At the HSE06@PBE level, Ga2AlN3 (space group Cm) (-1.5% biaxial strain in the (001) plane) shows a computed band gap of 4.01 eV. As measured, Ga2AlN3 (alloy, P63mc) has a band gap of 4.09 eV (film, photoluminescence peak).

According to GGA-PBEsol, GaAlO3 (space group R3m) (-2% biaxial strain in the (0001) plane) has a computed band gap of 2.91 eV. When GaAlO3 (alloy, R-3c) is measured, the band gap is 6.45 eV (film, XPS energy-loss onset).

According to revTPSS, WMoGeSi3 (space group No. 99) has a computed band gap of 0.00 eV.

According to r²SCAN, SnSSe (space group P3m1) (P3m1 order with 40% unlike pairs) has a computed band gap of 1.11 eV. Experiment gives SnSSe (alloy, P-3m1) a band gap of 1.59 eV (nanostructure, diffuse reflectance).

At the r2SCAN+D4 level, CuInCl4 (space group P2/m) shows a computed band gap of 0.87 eV.

At the r2SCANh level, Zr2PtNiGe2 (space group No. 115) (on the lattice of Ti2PtNiGe2) shows a computed band gap of 0.94 eV.

At the HSE03 level, Ba2ZrTiO6 (space group No. 123) shows a computed band gap of 3.04 eV. In experiments on Ba2ZrTiO6 (alloy, Pm-3m), the band gap is 3.3 eV (diffuse reflectance).

At the HSE06@PBE level, Cd3ZnS2Se2 (space group No. 6) (+2.4% biaxial strain in the (001) plane) shows a computed band gap of 1.65 eV.